crystal & space group & system & theory & remark & result & measured \\
\hline
Li18Si5Ge3 & P3m1 & - & PBE+D3(BJ) & doubtful: it includes the strain energy of another functional's geometry & enthalpy of mixing ΔH$_{mix}$ from the P63/mmc end members Li$_{9}$Ge$_{4}$ and Li$_{9}$Si$_{4}$ 2.578 meV/atom & - \\
MgFeF4 & Cmmm & (100) surface, 13.3 Å film & r2SCAN & - & calculated band-gap energy 0.40 eV & - \\
3R-MoSe$_{2}$ & R3m, #160 & - & HSE06@PBE & - & calculated band-gap energy 1.27 eV & MoSe2 (R3m): optical gap = 1.54 eV (nanostructure, 1 layer, photoluminescence) \\
NaCl-type AlAs & - & - & PBEsol & - & electronic DOS in a window of about ±0.4 eV centered on the Fermi energy 0.361 states/eV per atom & - \\
hexagonal close-packed Al(10$\bar{1}$0) surface & - & d$_{slab}$ = 9.8 Å & MS2 & - & vacuum work function 4.09 eV & Al (phase not stated): work function = 4.2 eV (value at 0 K) \\
TiSnSe$_{4}$ & P$\bar{3}$m1, #164 & neutral antisite titanium on the tin sublattice, 24-atom simulation cell & PBE+D3(BJ) & - & average outward movement of the atoms coordinating the defect site -0.110 Å; max. displacement of host atoms 0.114 Å & - \\
akimotoite (MgSiO$_{3}$) & - & - & rSCAN & - & calculated band-gap energy 6.66 eV & MgSiO3 (enstatite, Pbca): band gap = 8.8 eV (300 K, normal-incidence specular reflectance) \\
TiNbC$_{2}$(10$\bar{1}$0) surface & R$\bar{3}$m, #166 & d$_{slab}$ = 5.4 Å & PBE & - & vacuum work function 3.98 eV & - \\
Sc2In2GaN5 & R3m & neutral N interstitial, 30-atom cell, from the pure elements & PBE & doubtful: it includes the strain energy of another functional's geometry & formation energy E$_{f}$ 3.47 eV & - \\
stannite-type Cu$_{2}$CdSnS$_{4}$ & - & - & PBE+D3(BJ) & - & calculated maximum bandgap in the neighbourhood of the Fermi energy 0.459 eV; calculated HOMO-LUMO energy gap ΔE$_{HL}$ 0.029 eV & band gap = 1.4 eV (tetragonal) \\
Cu & Fm-3m & - & PBEsol & doubtful: the k-mesh, or the interpolation on it, may be too coarse & electronic DOS in a window of about ±0.4 eV centered on the Fermi energy 0.295 states/eV per atom & - \\
WNbO$_{4}$(010) surface & Cmmm, #65 & d$_{slab}$ = 3.5 Å & r2SCAN & - & vacuum work function 5.06 eV & - \\
Ti$_{2}$SiGe(100) surface & C2/m, #12 & d$_{slab}$ = 4.3 Å & r2SCAN & - & calculated band-gap energy 0.00 eV & - \\
KMgP & Cmme, #67 & neutral copper interstitial defect, biaxial ε$_{∥}$ = -4.5%, (110) plane in the ordered lattice's basis, cell size 24 atoms & r2SCAN & doubtful & M$_{tot}$ per cell 1 Bohr magnetons & - \\
ZrSnSe$_{4}$ & P2/m, #10 & - & PBEsol & doubtful: it includes the strain energy of another functional's geometry & formation energy per atom -0.79 eV/atom & - \\
Hf$_{2}$ZrS$_{3}$Se$_{3}$ & - & two-dimensional crystal & r2SCAN & - & ionization potential (IP) 6.13 eV & - \\
Zr$_{2}$SSe$_{2}$Te & P3m1, #156 & phosphorus-for-selenium substitution (site 4 of 4), 1 out of 12 & PBE+D3(BJ) & doubtful & electronic DOS in a window of about ±0.4 eV centered on the Fermi energy 0.486 states/eV per atom & - \\
GeSi$_{5}$ & C2/m, #12 & neutral germanium vacancy, 36-atom simulation cell, Ge-rich chemical potentials & PET-OMat-S (machine-learned potential) & - & formation energy E$_{f}$ 3.44 eV & - \\
FeTaSe$_{4}$ & Cm, #8 & two-dimensional crystal, 2 monolayers & optB88-vdW & doubtful & electronic DOS in a window of about ±0.2 eV centered on the Fermi energy 0.290 states/eV per atom & - \\
Co$_{2}$FeAl(110) surface & Fm$\bar{3}$m, #225 & d$_{slab}$ = 8.0 Å & PBEsol & - & electronic DOS in a window of about ±0.2 eV centered on the Fermi energy 0.698 states/eV per atom; spin polarisation near the Fermi level -25.24 %; maximum spin magnetic moment on a single atom 2.698 Bohr magnetons & - \\
BaNa9 & P-6m2 & (11-20) surface, 3.9 Å film & PBE & - & surface energy per unit area 0.20 J/m2 & - \\
ScGa$_{3}$C$_{3}$(11$\bar{2}$0) surface & P$\bar{6}$m2, #187 & d$_{slab}$ = 3.4 Å & PBEsol & - & surface energy per unit area 0.63 J/m2 & - \\
HfPt$_{3}$Se$_{4}$Te$_{4}$ & P3, #143 & phosphorus-for-tellurium substitution (next to 3 Pt), 1 out of 12 & r²SCAN+D3(BJ) & - & lattice parameter along the a axis 7.640 Å; average distance from the impurity site to the 3 nearest atoms 2.360 Å & - \\
Ge(10$\bar{1}$0) surface & P6$_{3}$/mmc, #194 & d$_{slab}$ = 10.3 Å & vdW-DF2 & doubtful: the cells may differ in a second way, such as a distortion that only some of them made, so their differences needn't come from the stated change & vacuum work function 4.15 eV & Ge (Fd-3m): work function = 4.76 eV \\
KNbS$_{3}$ & R3m, #160 & - & PET-OMat-S+D3(BJ) (machine-learned potential) & - & average volume per atom 23.4 Å³/atom & - \\
La$_{2}$TeI$_{2}$ & R$\bar{3}$m, #166 & - & PBE+D3(BJ) & - & electronic DOS in a window of about ±0.2 eV centered on the Fermi energy 0.496 states/eV per atom & - \\
SiMoN$_{2}$H$_{4}$ & Amm2, #38 & - & PET-OMAD-S (machine-learned potential) & doubtful: it includes the strain energy of another functional's geometry & formation energy per atom 0.04 eV/atom & - \\
Sn$_{2}$InSbSe$_{5}$ & Cm, #8 & - & PBEsol & - & average distance from In to its 6 nearest neighbors 2.823 Å & - \\
TaWS2Se2 & P3m1 & P substituting for S (next to 3 Ta), 12.5% P & PBE+D3(BJ) & - & lattice parameter along the a axis 3.291 Å; lattice parameter c 12.33 Å; average distance from the impurity site to the 3 nearest atoms 2.442 Å; per-atom volume change ΔV/V$_{0}$ 0.038 % & - \\
Al$_{3}$GaTe$_{4}$ & I$\bar{4}$2m, #121 & - & PBEsol & - & maximum phonon frequency at Γ (simulation cell) 302.0 1/cm & - \\
Ir$_{2}$Co$_{3}$(001) surface & Immm, #71 & d$_{slab}$ = 12.9 Å & LDA & - & electronic DOS in a window of about ±0.2 eV centered on the Fermi energy 1.586 states/eV per atom; spin polarisation near the Fermi level -18.40 %; maximum spin magnetic moment on a single atom 1.554 Bohr magnetons & - \\
Au$_{2}$InGa$_{2}$ & P6$_{3}$/mmc, #194 & neutral gallium vacancy, 30-atom simulation cell & r2SCAN & - & electronic DOS in a window of about ±0.4 eV centered on the Fermi energy 0.330 states/eV per atom & - \\